DFT results

When SrPr2CoO5 [I4/mcm] is calculated with PBE+U, the volume is 15 Å³/atom.
We ran PET-OMat-S (machine-learned potential) on Ag₂Li₂Ta₃NbO₁₂ [#146] (+0.8% isotropic strain within the (0001) plane) and found that its volume is 12 Å³/atom.
We ran GGA-PBEsol on Ti3C2Ge [P63/mmc] (-1% uniaxial strain along [1-100]) and found that its volume is 12 Å³/atom.
When CuAu-ordered GaAlN₂ is calculated with LDA, the volume is 11 Å³/atom.
When Ge9Si [R3m] is calculated with LDA, the volume is 22 Å³/atom.
When AuSbPI [#26] is calculated with PBE+D3(BJ), the volume is 24 Å³/atom.
When Bi₄Se₃Te₃ [#10] is calculated with PBE+D3(BJ), the volume is 31 Å³/atom.
When Ge₂HfNbO₆ [#107] (at p = 6 GPa) is calculated with MACE-MPA-0 (machine-learned potential), the volume is 14 Å³/atom.
When YNbSe4 [P-6m2] is calculated with LDA, the volume is 23 Å³/atom.
When orthorhombic sodium fluoborate (+1% isotropic strain within the (100) plane) is calculated with GGA-PBEsol, the volume is 12 Å³/atom. Experimentally, unstrained NaBF4 (Cmcm) has a volume of 12.11 Å³/atom (diffraction).
We ran PW91 on KLiTe₂ [#194] and found that its volume is 36 Å³/atom.
When Ga4NAs3 [I-42m] is calculated with GFN1-xTB (tight binding), the volume is 21 Å³/atom.